Computed values

formula & space group & case & theory & remark & theoretical band gap [eV] & measured \\
\hline
InGaAl2O6 & C2/m & - & r2SCAN+rVV10 & - & 3.20 & - \\
SrMg$_2$Cu$_2$ intermetallic & #12 & - & HSE06 hybrid DFT & - & 0.00 & - \\
AgCuSnTe3 & P21/m & - & HSE06 hybrid DFT & - & 0.00 & - \\
BiInSeS2 & Pnma & - & HSE06 hybrid DFT & - & 2.04 & - \\
MgTeO$_4$ & #14 & - & r2SCAN+rVV10 & - & 2.21 & - \\
TlSc$_{31}$O$_{32}$(O$_2$)$_{16}$ & #8 & - & HSE06 hybrid DFT & - & 4.47 & - \\
lanthanum titanium oxide (La$_3$TiO$_6$) & #36 & - & HSE06 hybrid DFT & - & 1.61 & - \\
wurtz-kesterite Ag$_2$ZnSiS$_4$ & - & - & DD-r2SCANH with spin-orbit coupling & - & 3.44 & optical gap 3.28 eV \\
platinum sulfide (PtS) & #84 & - & HSE06 hybrid DFT & - & 1.25 & PtS (P42/mmc): band gap 0.64 eV (thermal gap) \\
Mg6Ir & Cmcm & - & r2SCAN meta-GGA & - & 0.00 & - \\
Al2SbAs & P-4m2 & - & HSE06 hybrid DFT & - & 1.33 & - \\
Cu$_{16}$Cd$_8$HfSn$_7$Te$_{32}$ & #121 & - & HSE06 hybrid DFT & - & 0.80 & - \\
potassium vanadium oxide (KVO$_3$) & #57 & - & HSE06 hybrid DFT & - & 4.65 & band gap 3.1 eV (powder, 295 K, diffuse reflectance) \\
lutetium tantalum oxide (Lu$_3$TaO$_7$) & #20 & - & HSE06 hybrid DFT & - & 5.11 & - \\
bismuth oxide (BiO$_2$) & #15 & - & HSE06 hybrid DFT & - & 2.05 & band gap 2.0 eV (powder) \\
manganese aluminum chromium sulfide (Mn$_2$AlCr$_3$S$_8$) & #166 & - & HSE06 hybrid DFT & - & 2.32 & - \\
ordered Mg$_{0.9375}$Hg$_{0.0625}$SnAsP & #5 & - & HSEsol & - & 1.60 & - \\
Ti8Pd24C & I4/mmm & no spin & r2SCAN meta-GGA & - & 0.00 & - \\
Ag$_2$AlBS$_4$ & #82 & - & HSE06 hybrid DFT & - & 3.24 & - \\
corundum-type Mg$_4$Ta$_2$O$_9$ & - & - & evGW0 & - & 7.30 & - \\
YBiOSe2 & P4/nmm & - & r2SCAN+D4 & - & 0.90 & - \\
Tb$_3$Ir$_3$Ga$_8$ intermetallic & #71 & - & r2SCAN meta-GGA & 4f levels left out & 0.00 & - \\
SrGa4O7 & C2/c & - & HSE06 hybrid DFT & - & 4.34 & - \\
Ag$_8$Ga$_7$SbO$_{16}$ & #166 & NSP calculation & HSE06 hybrid DFT & - & 0.00 & - \\
BaSrGaTaO6 & F-43m & - & DD-r2SCANH with spin-orbit coupling & - & 6.38 & - \\
Ba7YCu16O16 & I-42m & - & r2SCANh & - & 0.00 & - \\
cadmium beryllium telluride (CdBe$_4$Te$_5$) & #82 & start: r²SCAN & GW (G₀W₀@r2SCAN) & - & 3.36 & - \\
L12 ZrAl3 & Pm-3m & - & r2SCAN meta-GGA & - & 0.00 & ZrAl3 (tetragonal, I4/mmm): band gap 0 eV (a metal, no gap) \\
copper manganese oxide (Cu$_2$Mn$_3$O$_8$) & #12 & - & HSE06 hybrid DFT & - & 2.53 & - \\
stenonite (Sr$_2$Al(CO$_3$)F$_5$) & - & - & HSE06 hybrid DFT & - & 7.45 & - \\
Tl3VSe4 & I-43m & - & G0W0 with spin-orbit coupling & - & 2.38 & - \\
Ca$_4$As$_2$Te & #122 & - & HSE06 hybrid DFT & - & 2.25 & - \\